yttrium sulfide in P-3m1 by PBEsol (remark: without LO-TO splitting) → highest zone-center phonon 309 cm⁻¹
HgCdSe2 in P3m1, on the lattice of HgZnSe2 by PET-OMAD-S (machine-learned potential) (remark: without LO-TO splitting) → highest zone-center phonon 224 cm⁻¹
Ni2CuAl2 in P3m1 by EAM (force field) (remark: without LO-TO splitting) → highest zone-center phonon 320 cm⁻¹
AgHfVO5 in C2/c by r2SCAN (remark: doubtful: it relaxed to a cell whose proportions differ from the given one's by over 8%; without LO-TO splitting) → highest zone-center phonon 926 cm⁻¹
AgBaLaS<sub>3</sub> in Cmcm by HSE06 (remark: without LO-TO splitting) → highest zone-center phonon 269 cm⁻¹
CSi<sub>3</sub> in Cmcm by PBEsol (remark: without LO-TO splitting) → highest zone-center phonon 743 cm⁻¹
LiNaRaSe<sub>4</sub>Sn in I-4, +3.6% uniaxial strain along [001] by PBEsol (remark: without LO-TO splitting) → highest zone-center phonon 341 cm⁻¹
silver aluminate in Pna2<sub>1</sub> by MACE-MPA-0 (machine-learned potential) (remark: without LO-TO splitting) → highest zone-center phonon 814 cm⁻¹; vs experimental value: AgAlO2 (3-layer polytype, R-3m): highest zone-centre phonon 711 cm⁻¹ (powder, Raman)